Simulation summary

Q: What does RPBE give for KMgAs (P4/nmm)?
A: The arithmetic mean of the Voigt and Reuss shear moduli is 16.85 GPa, the polycrystalline Young's modulus (Hill) is 40.68 GPa, the C$_{11}$ is 60.45 GPa, the C$_{12}$ is 7.31 GPa and the C$_{13}$ is 12.49 GPa.

Q: What does PBE+SOC give for B1 magnesia?
A: The arithmetic mean of the Voigt and Reuss shear moduli is 120.1 GPa, the polycrystalline Young's modulus (Hill) is 285.3 GPa, the C$_{11}$ is 275.3 GPa, the C$_{12}$ is 91.06 GPa and the C$_{44}$ is 143.4 GPa.
Measurements on it find a shear modulus of 132 GPa (ceramic, 298 K, extrapolated to zero porosity), a Young's modulus of 315 GPa (ceramic, 298 K, typical value), a C11 of 289 GPa (single crystal, 293 K), a C12 of 93 GPa (periclase, single crystal, 298 K, adiabatic) and a C44 of 155 GPa.

Q: What does PET-OMat-S (machine-learned potential) give for CsBiO3 (Pm-3m)?
A: The arithmetic mean of the Voigt and Reuss shear moduli is 58.22 GPa, the polycrystalline Young's modulus (Hill) is 141.2 GPa, the C$_{11}$ is 173.2 GPa, the C$_{12}$ is 36.28 GPa, the C$_{44}$ is 52.24 GPa and the ν$_{VRH}$ is 0.213.

Q: What does MACE-MPA-0 (machine-learned potential) give for Cu3In5Al (P3m1)?
A: The arithmetic mean of the Voigt and Reuss shear moduli is 21.09 GPa, the polycrystalline Young's modulus (Hill) is 56.36 GPa, the C$_{11}$ is 84.95 GPa, the C$_{12}$ is 42.75 GPa, the C$_{13}$ is 43.55 GPa and the C$_{33}$ is 85.76 GPa.

Task: estimate the PET-OMat-S (machine-learned potential) result for hexagonal gallium(III) nitride.
Answer: arithmetic mean of the Voigt and Reuss shear moduli 117.2 GPa, polycrystalline Young's modulus (Hill) 286.4 GPa, C$_{11}$ 340.7 GPa, C$_{12}$ 105.3 GPa, C$_{13}$ 70.37 GPa and C$_{33}$ 368.8 GPa
When GaN (P63mc) is measured, the shear modulus is 121 GPa (wurtzite, single crystal, indentation), the Young's modulus is 295 GPa (nanoindentation), the C11 is 390 GPa (wurtzite), the C12 is 143 GPa (wurtzite), the C13 is 106 GPa (single crystal, 300 K) and the C33 is 389.9 GPa (wurtzite, single crystal, 303 K, resonant ultrasound spectroscopy with laser-Doppler interferometry).

Q: What does rigid-ion Morse (force field) give for SnGeSi$_2$O$_8$ (Pmmm, orthorhombic)?
A: The arithmetic mean of the Voigt and Reuss shear moduli is 131.1 GPa and the polycrystalline Young's modulus (Hill) is 340.0 GPa.

Q: What does PET-MAD-S 1.6 (machine-learned potential) give for Cs$_2$AuAsCl$_6$ (P4/mmm, tetragonal)?
A: The arithmetic mean of the Voigt and Reuss shear moduli is 12.78 GPa, the polycrystalline Young's modulus (Hill) is 33.14 GPa, the C$_{11}$ is 67.12 GPa, the C$_{12}$ is 26.06 GPa, the C$_{13}$ is 12.87 GPa and the C$_{33}$ is 30.23 GPa.

Q: What does PET-OMAD-S (machine-learned potential) give for HfNb$_5$C$_3$N$_3$ (Cm, monoclinic)?
A: The arithmetic mean of the Voigt and Reuss shear moduli is 148.6 GPa, the polycrystalline Young's modulus (Hill) is 377.7 GPa, the ν$_{VRH}$ is 0.271, the polycrystalline longitudinal elastic wave velocity v$_l$ is 7.216 km s⁻¹, the polycrystalline shear wave velocity is 4.043 km s⁻¹ and the elastic Debye temperature θ$_D$ is 602.8 K.

Task: estimate the optB88-vdW result for zinc-blende SiGe (F-43m).
Answer: arithmetic mean of the Voigt and Reuss shear moduli 56.77 GPa, polycrystalline Young's modulus (Hill) 134.8 GPa, ΔE relative to P$\bar{6}$m2 -1.34 meV atom⁻¹, ν$_{VRH}$ 0.187 and Vickers hardness predicted by an empirical model 8.572 GPa

Q: What does PET-OMAD-S (machine-learned potential) give for CsAu$_4$Se$_3$ (P4/mmm, tetragonal)?
A: The arithmetic mean of the Voigt and Reuss shear moduli is 10.15 GPa, the polycrystalline Young's modulus (Hill) is 28.16 GPa, the C$_{11}$ is 50.65 GPa, the C$_{12}$ is 40.36 GPa, the C$_{13}$ is 37.31 GPa and the C$_{33}$ is 45.75 GPa.

Q: What does PET-MAD-S 1.6 (machine-learned potential) give for MgCd$_4$Se$_2$Te$_3$ (I$\bar{4}$m2, tetragonal)?
A: The arithmetic mean of the Voigt and Reuss shear moduli is 13.77 GPa, the polycrystalline Young's modulus (Hill) is 37.17 GPa, the C$_{11}$ is 63.01 GPa, the C$_{12}$ is 25.07 GPa, the C$_{13}$ is 36.16 GPa and the C$_{33}$ is 49.79 GPa.

Q: What does SevenNet-l3i5 (machine-learned potential) give for fcc ruthenium metal?
A: The arithmetic mean of the Voigt and Reuss shear moduli is 91.81 GPa, the polycrystalline Young's modulus (Hill) is 251.3 GPa, the C$_{11}$ is 393.6 GPa, the C$_{12}$ is 280.9 GPa, the C$_{44}$ is 127.4 GPa and the ν$_{VRH}$ is 0.368.
When Ru (P63/mmc) is measured, the shear modulus is 172 GPa and the Young's modulus is 414 GPa (annealed). When Ru (hcp, P63/mmc) is measured, the Poisson's ratio is 0.25 (298 K, annealed).